## WMoSi4, (100) thin film, about 9 Å thick ({110} on the underlying tetragonal axes), with Nb for the outermost Mo
PBE results
density of states N(E) averaged over approximately EF ± 0.2 eV: 0.501 states/eV per atom

## TlLiIBr in #160
HSEsol results
calculated energy band gap: 2.48 eV

## Ge3C in #186
MACE-MPA-0 (machine-learned potential) results
average volume per atom: 16.9 Å3/atom

## HfZrSnGeO8 in #6
PBEsol results
harmonic average of the effective mass of holes over crystal directions: 1.729 m0
G_VRH: 100.9 GPa
VRH Young's modulus: 261.6 GPa
largest normal-mode wavenumber at the simulation cell's Brillouin-zone center: 779.5 cm⁻¹
mixing energy relative to HfSn2GeO8 and HfZr2GeO8 in the P2/m structure: -0.755 meV/atom
Voigt-Reuss-Hill Poisson ratio ν_VRH: 0.296

## PtIrPd2Ge2Si2 in #6
MACE-MPA-0 (machine-learned potential) results
average volume per atom: 15.6 Å3/atom

## Ge3Si3N8 in #174, neutral v_Ge, 28-atom cell
mBJ results
calculated energy gap between occupied and unoccupied states: 1.909 eV

## Ta2C in #162
MACE-MPA-0 (machine-learned potential) results
average volume per atom: 13.9 Å3/atom
experimental value: Ta2C (P-3m1): volume 13.77 Å³/atom (293 K, diffraction)

## CdSn5O6 in #25, two-dimensional (2D) nanosheet, 2 layers
LDA results
remark: doubtful
EA: 3.75 eV

## LaAuAl3 in #107, neutral Al_Au, 25-atom cell
PBEsol results
average outward displacement of the defect's nearest neighbors: 0.043 Å
largest displacement magnitude among host-lattice atoms: 0.176 Å

## Bi3Te2S in #164, O_S, 1 in 6
HSE06 results
remark: doubtful: the step to a band edge, which was taken from another method's bands, may not hold here
calculated energy gap between occupied and unoccupied states: 0.169 eV

## TiSn2S3Se3 in #146
r2SCAN+D3(BJ) results
lattice parameter along the a axis: 6.399 Å
c-axis length: 18.04 Å
theoretical density: 4.815 g/cm^3
average nearest-neighbor distance: 2.527 Å
avg. interlayer spacing: 6.014 Å

## AlIn2GaO6 in #146
r²SCAN results
remark: doubtful: it includes the strain energy of another functional's geometry
mixing energy relative to In3GaO6 and Al3GaO6 in the R3 structure: 52.87 meV/atom

## zinc-blende BP(110) surface in #216, 4.8 Å film
PBEsol results
WF: 5.87 eV

## NaLiNb2O6 in R3
PBE+D3(BJ) results
remark: doubtful: it includes the strain energy of another functional's geometry
mixing energy relative to LiNbO3 and NaNbO3 in the R3c structure: 18.33 meV/atom

## AlTaO4(010) surface in #15, 10.0 Å film
RPBE results
EA: 3.54 eV

## Pb2SSe(11-20) surface in #166, 4.3 Å film
PBEsol results
calculated smallest direct gap: 1.831 eV
experimental value: bulk PbS0.5Se0.5 (alloy, Fm-3m): band gap 0.33 eV (300 K)

## WMo2Si6 in #21
PET-OMAD-S+D3(BJ) (machine-learned potential) results
G_VRH: 148.5 GPa
VRH Young's modulus: 364.5 GPa
Voigt-Reuss-Hill Poisson ratio ν_VRH: 0.227
isotropic aggregate VP: 7.333 km/s
polycrystalline transverse sound velocity: 4.356 km/s
Debye temperature ΘD from the average sound velocity: 613.4 K

## ZnBi(001) surface in #61, 8.3 Å film
PBEsol results
remark: doubtful: the gap is so narrow that the bands may be crossed or inverted
calculated energy band gap: 0.10 eV

## Pt2GeSi(010) surface in #26, 6.1 Å film
PBE results
average nearest-neighbor distance: 2.387 Å
geometric slab thickness excluding atomic radii: 4.512 Å
closest atom–atom distance: 2.330 Å

## B2 HfCo(110) surface in #221, 6.6 Å film
PET-OMat-S (machine-learned potential) results
remark: not the ground state
specific surface energy: 1.57 J m-2

## Li2FCl(11-20) surface in #156, 7.1 Å film
r2SCAN0+D4 results
calculated smallest direct gap: 8.068 eV

## Hf2GeSiO8 in I-4
SevenNet-l3i5 (machine-learned potential) results
G_VRH: 90.09 GPa
VRH Young's modulus: 238.5 GPa
elastic stiffness coefficient c11: 386.3 GPa
elastic stiffness coefficient c12: 182.8 GPa
elastic stiffness coefficient c13: 147.6 GPa
elastic stiffness coefficient c33: 318.5 GPa

## PbSn2O3 in #59, two-dimensional (2D) nanosheet, 2 layers
rev-vdW-DF2 results
average nearest-neighbor distance: 2.221 Å
thickness between the outermost atoms: 7.609 Å
avg. interlayer spacing: 5.014 Å

## CoNi2Si6(100) surface in #71, 3.8 Å film
vdW-DF-C09 results
remark: doubtful: it includes the strain energy of another functional's geometry
specific surface energy: 1.85 J m-2